Computed values

* rhombohedral ordered Ga0.5Al0.5Sb (R3m, No. 160): DFT-r2SCAN theoretical Kane energy EP of the lowest direct interband transition 9.34 eV
* stranskiite (CuZn2(AsO4)2): r2SCAN+U theoretical Kane energy EP of the lowest direct interband transition 0.05 eV, theoretical blueshift of the optical absorption onset from the electronic band gap 0.16 eV, birefringence at a wavelength of 589 nm 0.191, real refractive index (589 nm) 2.02; vs measured: refractive index 1.795 (at 589 nm, least principal value)
* Sr2Al2O5 (Pbca), gap: HSE06, wavelength: 589, thickness: 500: DFT-r2SCAN theoretical Kane energy EP of the lowest direct interband transition 0.15 eV
* AsSe2 (C2): DFT-r2SCAN theoretical Kane energy EP of the lowest direct interband transition 0.54 eV
* tetragonal AgGaTe2 (I-42d, No. 122), gap: HSE06, wavelength: 440, thickness: 500: DFT-r2SCAN theoretical Kane energy EP of the lowest direct interband transition 3.29 eV
* scheelite-type SrWO4, gap: HSE06, wavelength: 589, thickness: 500: DFT-r2SCAN theoretical Kane energy EP of the lowest direct interband transition 0.00 eV
* Sc2HfO5 (Cmcm), gap: G0W0, wavelength: 355, thickness: 500: DFT-r2SCAN theoretical Kane energy EP of the lowest direct interband transition 0.68 eV
* orthorhombic ordered In0.5Al0.5N (Pna2_1, No. 33): r2SCAN+rVV10 theoretical Kane energy EP of the lowest direct interband transition 8.54 eV